First-principles data

Cr₃Mn₄ (I4/mmm) | r²SCAN | DOS within ~0.2 eV of E_F 1.070 states/eV per atom
Ir₂Ni (Pnma), neutral Ni monovacancy, 24-atom cell | r²SCAN | DOS within ~0.4 eV of E_F 1.284 states/eV per atom
LuBiO₄(001) surface (P2/c), 10.8 Å film | HSE06 | E_vac − E_CBM 5.90 eV
SrLiAgO₂ (P-4m2) | HSE06 | atomic volume 15.5 Å3/atom
Ta₄W₄Mo₃(100) surface (C2/m), 14.3 Å film | r²SCAN | DOS within ~0.2 eV of E_F 0.704 states/eV per atom
MnFe (P-6m2), Mo-on-Fe substitution, 1 in 18 | r²SCAN | substitution energy 0.30 eV
Mg5Bi (P-62m), (10-10) surface, 9.6 Å film | rMS-RPBEl (remark: doubtful: it includes the strain energy of another functional's geometry) | specific surface energy 0.71 J/m2
Al₇P₅As₂ (R3m), Te-on-As substitution (site 1 of 2), 1 in 8 | PET-OMat-S (machine-learned potential) | substitution energy 0.58 eV
LaIr₂GaGe(100) surface (P4/nmm), 8.4 Å film | HISS | WF 3.83 eV
LaTe2S, neutral La vacancy in a sheet, 32-atom cell | r²SCAN | DOS within ~0.4 eV of E_F 0.319 states/eV per atom
ordered Cd₀.₅Zn₀.₅S(110) surface (I-42d), 6.0 Å film | HSE06 | computed band gap E_g 3.08 eV
MgScNiCu (F-43m), neutral Ni-on-Mg antisite, 32-atom cell | r²SCAN | DOS within ~0.4 eV of E_F 0.643 states/eV per atom
ordered In₀.₅Al₀.₅Sb₀.₅As₀.₅(11-20) surface (P3m1), 13.0 Å film | PBEsol | E_vac − E_VBM 4.92 eV
CsFeF₄ (P4/nmm) | LAK (remark: not the ground state) | maximum site-projected spin moment 4.325 Bohr magnetons
VMn₂As (Fm-3m) | HSE06 | DOS within ~0.4 eV of E_F 0.045 states/eV per atom
ZrVNb₆ (Amm2) | PBEsol | atomic volume 17.4 Å3/atom
IrSiTe(010) surface (P2₁/c), 6.3 Å film | HSEsol | computed band gap E_g 0.43 eV
P (Amm2) | HSE06+D3(BJ) | computed largest energy gap near the Fermi level 1.496 eV | computed energy of the lowest unoccupied state relative to the highest occupied state 1.496 eV [experimental value: P (orthorhombic black phosphorus (A17), Cmce): band gap 0.28 eV (optical spectroscopy)]
α-HgS | HSE06+D3 | lattice parameter a 4.280 angstrom | c lattice constant 9.620 angstrom [experimental value: a = 4.149, c = 9.495 Å (cinnabar, 298 K, X-ray diffraction)]
1T-NbSe₂ (P-3m1) | r²SCAN+D3(BJ) | lattice parameter a 3.482 angstrom | c lattice constant 6.255 angstrom | volumetric mass density 6.342 g/cm^3 | mean distance to the closest neighbouring atom 2.599 angstrom | mean bond length at the Se site for 3-fold coordination 2.599 angstrom [experimental value: a = 3.53, c = 6.29 Å (CdI2 type, listed with 1050 C); NbSe2 (P63/mmc): density 6.3 g/cm³]
α-PbO2-type SnO₂(110) surface (Pbcn), 11.0 Å film | HSE06 | computed band gap E_g 2.87 eV [experimental value: SnO2 (Pbcn): band gap 3.74 eV (film, optical transmission)]
SrCaZr2O6 (Pmn21) | HSE06 | strong optical absorption onset E_onset at 10 μm⁻¹ 5.883 eV | reflectance at 589 nm 11.21 % | index of refraction at 589 nm 2.006 | 589 nm extinction coefficient 0.000 | index of refraction at 193 nm 2.752 | 193 nm extinction coefficient 0.472
LaSnO, (100) film, about 10 Å thick (on the ordered crystal's own axes) | HSE06 (remark: doubtful) | WF 2.77 eV
Sr2GaGeN (P21/m) | PBEsol | G_Hill 33.98 GPa | aggregate Young's modulus Y (VRH) 83.92 GPa | ν_VRH 0.235 | polycrystalline P-wave velocity 4.504 km/s | transverse acoustic velocity v_T in polycrystalline form 2.652 km/s | elastic-constant Debye temperature T_D 308.6 K
PdCo₂Ta₄Se₁₂ (C2/m) | r²SCAN+D3(BJ) | atomic volume 21.2 Å3/atom
Zr₅Fe₄Rh(110) surface (P4/mmm), 4.5 Å film | r²SCAN | DOS within ~0.2 eV of E_F 0.966 states/eV per atom | spin polarisation near the Fermi level -39.98 % | maximum site-projected spin moment 2.531 Bohr magnetons
Bi₂SSe₂(001) surface (Pnma), 17.3 Å film | HISS | E_vac − E_VBM 5.96 eV
In2Ga2BAs5 (I-4m2), Bi substituting for As (next to 4 Ga), 1 in 25 | OFR2 | computed energy of the lowest unoccupied state relative to the highest occupied state 0.000 eV
CrIr (Pmma) | HSE06 | DOS within ~0.2 eV of E_F 0.632 states/eV per atom
Mg₄Pt₅Cu (P4/mmm), neutral Cu-on-Mg antisite (site 1 of 2), 40-atom cell, from the pure elements | r²SCAN | formation energy E_f 1.47 eV
InPO4 (I41/amd) | HSE06 | computed largest energy gap near the Fermi level 5.135 eV | computed energy of the lowest unoccupied state relative to the highest occupied state 5.135 eV [experimental value: InPO4 (Cmcm): band gap 3.8 eV]
LaPt4Al3 (R-3m), Zn substituting for Al (8-fold site), 1 in 21 | HSE06 | substitution energy 1.16 eV